Calculated properties

According to DFT (PBEsol), the (100) surface of YVGe in P4/nmm (3.9 Å film) has a net magnetization of 0.11 μB/atom. At the HSE06 hybrid DFT level, YHo2Cs3Se6 in C2/m (remark: not the ground state) shows a net magnetization of 0.67 μB/atom. According to DFT (PBEsol), the Pr₂O₂Te (100) surface in I4/mmm (4.0 Å thick) has a net magnetization of 0.80 μB/atom. According to r2SCAN meta-GGA, the (101̄0) surface of manganese platinum fluoride (MnPtF₆) in R3̄ (7.6 Å thick) (remark: not the ground state) has a net magnetization of 0.53 μB/atom. At the r2SCAN meta-GGA level, the Fe-Co compound FeCo₂ in C2/m shows a net magnetization of 2.21 μB/atom. According to DFT (PBEsol), the (010) surface of Fe-Zn compound Fe₅Zn in Cmmm (11.8 Å thick) has a net magnetization of 1.96 μB/atom. According to r2SCAN meta-GGA, the (0001) surface of Pd-Ni compound PdNi₂ in P3̄m1 (12.4 Å thick) has a net magnetization of 0.63 μB/atom. According to DFT (PBEsol), Mn₄Si₃Ge in R3 has a net magnetization of 0.48 μB/atom. According to rev-vdW-DF2, CrMoRu6Al4 in Amm2 has a net magnetization of 0.12 μB/atom. At the HSE06 hybrid DFT level, strontium iron tin oxide (Sr₃Fe₂SnO₉) in P3̄m1 shows a net magnetization of 0.53 μB/atom. At the WC level, the (100) surface of Fe-Co compound FeCo₄ in I4/m (9.4 Å thick) shows a net magnetization of 1.98 μB/atom. According to HSE06 hybrid DFT, CrRh3 in Pm-3m (remark: doubtful) has a net magnetization of 0.49 μB/atom. According to r2SCAN meta-GGA, a (110) film of TiNb (about 14 Å thick, with Fe for the outermost Nb) (remark: doubtful) has a net magnetization of 0.22 μB/atom. At the HSE06 hybrid DFT level, a slab model of the (101̄0) surface of Co-Sn compound CoSn (thickness ≈ 10 Å, Si substituted for the outermost Sn) shows a net magnetization of 0.55 μB/atom. According to HISS, the (112̄0) surface of potassium iridium fluoride (KIrF₆) in R3̄m (7.6 Å thick) has a net magnetization of 0.25 μB/atom. According to HISS, the (101̄0) surface of iron cobalt germanide (Fe₂Co₃Ge) in P3̄m1 (3.4 Å thick) has a net magnetization of 2.08 μB/atom. At the DFT (PBEsol) level, the (112̄0) surface of Co-Pd compound Co₆Pd in R3̄m (6.3 Å thick) shows a net magnetization of 1.55 μB/atom. At the DFT (PBEsol) level, a (100) film of Rh4NiZn (about 13 Å thick (on the ordered crystal's own axes), with Co for the outermost Ni) shows a net magnetization of 0.15 μB/atom. At the r2SCAN meta-GGA level, the (101) surface of Ir-Co compound Ir₂Co in I4/mmm (10.3 Å thick) shows a net magnetization of 0.78 μB/atom. According to DFT (PBEsol), the (100) surface of Nb-Fe compound Nb₅Fe in Cmmm (4.5 Å thick) has a net magnetization of 0.00 μB/atom. At the DFT (PBEsol) level, the (100) surface of NiTa2O6 in P42/mnm (4.7 Å film) shows a net magnetization of 0.22 μB/atom. According to r²SCAN+rVV10, the (110) surface of TaMn4Al3 in P4/mmm (8.5 Å film) has a net magnetization of 1.48 μB/atom. According to vdW-DF, PtNi6Zn2 in C2/m has a net magnetization of 0.21 μB/atom. As measured, NaCrSe2 (R-3m) has a saturation moment per atom of 0.75 μB (single crystal, in a saturating field, 2 K, SQUID magnetometry). At the rMS-RPBEl level, sodium chromium selenide (NaCrSe₂) in R3m shows a net magnetization of 0.75 μB/atom. At the DFT (PBEsol) level, double perovskite IrZnLa₂O₆ shows a net magnetization of 0.09 μB/atom. At the r2SCAN meta-GGA level, the (010) surface of strontium copper manganese selenide (SrCuMnSe₃) in P2₁/m (7.8 Å thick) shows a net magnetization of 0.67 μB/atom. According to r2SCAN meta-GGA, the (010) surface of Rh-Co-Pt compound RhCo₄Pt₃ in C2/m (4.0 Å thick) has a net magnetization of 1.40 μB/atom. According to DFT (PBEsol), VTl₂Cl₃F₃ in Fmm2 has a net magnetization of 0.11 μB/atom. According to DFT (PBEsol), lithium iridium bromide (Li₂IrBr₆) in P3̄1m has a net magnetization of 0.07 μB/atom. According to r2SCAN meta-GGA, the Co-Pd-Pt compound CoPdPt₇ in Fmm2 has a net magnetization of 0.45 μB/atom. According to r2SCAN meta-GGA, the (111) surface of titanium cobalt boride (Ti₂Co₆B) in Fm3̄m (8.4 Å thick) (remark: doubtful) has a net magnetization of 0.49 μB/atom. At the HSE06 hybrid DFT level, the (101) surface of Mn-Co compound MnCo₅ in P4/mmm (7.1 Å thick) (remark: doubtful) shows a net magnetization of 2.24 μB/atom.